Computed values

When NaScF4 in R-3m is calculated with PBE, the C33 is 82.22 GPa, the C44 is 34.13 GPa, the ν_VRH is 0.295, the polycrystalline longitudinal sound velocity is 5.627 km/s, the shear sound speed (polycrystalline) is 3.037 km/s and the Debye characteristic temperature from elastic data is 432.2 K. We ran PBE+D3(BJ) on InGa7Se8 in P3m1, #156 (applied [1-100]–[0001] shear of +3.6%) and found that its hole eff. mass (directional harmonic avg.) is 0.189 m_0, its energy relative to the unstrained structure is 1.020 meV per atom and its shearing stress is 0.348 GPa. When BaCa2S3 in P-3m1, #164 is calculated with GW (G0W0@PBE), the calculated band gap is 3.44 eV. When GaAlAsSb in R3m, #160 is calculated with revPBE, the calculated band gap is 0.22 eV. When InSb3S6 in R3m, #160 (applied [11-20]–[1-100] shear of +2.25%) is calculated with PBE+D3(BJ), the electron effective mass m* is 0.23 m_0. When Al2AsSb in R3m, #160 (2 GPa) is calculated with PBEsol, the calculated lowest direct band-gap energy E_dir is 0.511 eV. When Ti2HfCN2 in I4/mmm, #139 is calculated with PET-MAD-S 1.6 (machine-learned potential) (remark: without LO-TO splitting), the highest Γ-point phonon frequency is 617 1/cm. We ran PBEsol on MnFeSn in P63/mmc and found that its formation energy per atom is 0.16 eV per atom. We ran RPBE on PbMn5SeTe5 in P3m1, #156 and found that its largest local spin magnetic moment μ_spin is 4.264 μB. When K2PbSnCl6 in P4/mmm, #123 is calculated with LDA (remark: doubtful: it includes the strain energy of another functional's geometry), the formation energy per atom is -1.48 eV per atom. We ran PBEsol on RhCoAl2 in C2/m, #12 (remark: not the ground state) and found that its bulk elastic modulus is 169 GPa. When TaNb3Se8 in P2/m, #10 (at the lattice parameters of TaNb3S8) is calculated with PBE+D3(BJ), the mean nearest-neighbour (NN) spacing is 2.561 Å and the average nearest-neighbor distance at the 3-coordinate Se site is 2.562 Å. When Nb2Mo2S5Se3 in P3m1, #156 (+1.6% isotropic strain within the (0001) plane) is calculated with PBE+D3(BJ), the atomic volume is 19.3 Å^3/atom. We ran LDA on 1T-SnSSe and found that its hole eff. mass (directional harmonic avg.) is 0.662 m_0, its G_VRH is 23.89 GPa, its VRH-averaged elastic modulus E is 60.63 GPa, its C11 is 121.0 GPa and its C12 is 35.19 GPa. We ran PET-OMAD-S (machine-learned potential) on Be12Ta in I4/mmm, #139 and found that its atomic volume is 8.5 Å^3/atom. When PdNi3SiGe3 in Pm is calculated with r2SCAN (remark: doubtful: it includes the strain energy of another functional's geometry), the formation energy per atom is -0.33 eV per atom. When Co3NiFe8 in Pm-3m, #221 is calculated with revPBE (remark: doubtful: it includes the strain energy of another functional's geometry), the formation energy per atom is 0.47 eV per atom. We ran PBE on HgZnGaBi2 in P2/m, #10 and found that its formation energy per atom is 0.16 eV per atom. We ran r2SCAN on Al6PAs5 in Pm, #6 and found that its formation energy per atom is -0.65 eV per atom. We ran SevenNet-0 (machine-learned potential) on Na2TaNbO6 in R3, #146 and found that its lowest optical-branch frequency at the BZ center (negative for an imaginary mode) is 72.65 1/cm. When Ba2SrZr3O9 in P-3m1, #164 is calculated with MACE-MPA-0 (machine-learned potential), the G_VRH is 84.45 GPa, the VRH-averaged elastic modulus E is 213.7 GPa, the ν_VRH is 0.265, the polycrystalline longitudinal sound velocity is 6.822 km/s, the shear sound speed (polycrystalline) is 3.857 km/s and the Debye characteristic temperature from elastic data is 515.5 K. When PdNiGeSi in Pm, #6 (+2.4% uniaxial deformation along [100], cell otherwise fixed) is calculated with PBEsol (remark: doubtful: the k-mesh, or the interpolation on it, may be too coarse), the energy relative to the unstrained structure is 5.314 meV per atom and the uniaxial stress (tension positive) is 4.690 GPa. We ran PBEsol on NbTa3O8 in C2/m, #12 and found that its atomic volume is 11.7 Å^3/atom. As measured, CuCl2 (C2/m) has a volume of 21.92 Å³/atom (diffraction). When CuCl2 in P4/mmm is calculated with PBEsol+D3(BJ), the atomic volume is 23.3 Å^3/atom. When BaSnO2 in P4mm, #99 is calculated with r2SCAN+rVV10, the electron effective mass m* is 0.98 m_0. We ran MS2 on a 2D form of GeSb2S4 and found that its calculated band gap is 0.19 eV. Measurements on C (diamond, Fd-3m) find a bulk modulus of 443 GPa. We ran PBEsol on BC8 C and found that its bulk elastic modulus is 409 GPa. We ran PET-OMAD-S+D3(BJ) (machine-learned potential) on a sheet of LiBiCl4 (+0.75% biaxial strain in its plane) and found that its energy relative to the unstrained structure is 0.391 meV per atom and its average in-plane stress σ_2D (+ tensile, − compressive) is 0.195 N/m. When a sheet of TiSnSSe3 (+2% uniaxial strain along a shortest lattice vector) is calculated with PBE, the vacuum work function is 5.73 eV. We ran PBE on Cs2AgSbI6 in Fm-3m, #225 and found that its electron effective mass m* is 0.19 m_0. When HfZr3S8 in I-42m, #121 (1.5 GPa) is calculated with GFN1-xTB (tight binding) (remark: doubtful), the electron effective mass m* is 1.81 m_0. When Li2TaNbO6 in R3, #146 is calculated with HSE06@PBE, the calculated lowest direct band-gap energy E_dir is 6.045 eV.